Crystal  Symmetry  System  Theory  Remark  Top optical phonon [cm⁻¹]  experimental value
In₂C₃N₆  C2/m  uniaxially strained by -3% along [100]  r2SCAN  without LO-TO splitting  2136  -
W₃Mo₅  P4mm  -  PBEsol  without LO-TO splitting  250  -
Zn₄SSeTe₂  P4̄2m  -  r2SCAN  without LO-TO splitting  265  -
PtSi  P4/nmm  -  PET-OMat-S (machine-learned potential)  without LO-TO splitting  373  -
Ba₂CdWO₆  I4/m  -  SevenNet-l3i5 (machine-learned potential)  without LO-TO splitting  770  Ba2CdWO6 (Fm-3m): highest zone-centre phonon 845 cm⁻¹ (powder, Raman)
MoP  P-6m2  -1.5% biaxial strain in the (11-20) plane  PBEsol  without LO-TO splitting  425  unstrained MoP (P-6m2): highest zone-centre phonon 409 cm⁻¹ (single crystal, Raman at room temperature)
YMnIr₂Al  I4̄m2  -  r2SCAN  not the ground state; without LO-TO splitting  314  -
CdZn5Te6  Pmm2  -  PBEsol  without LO-TO splitting  191  -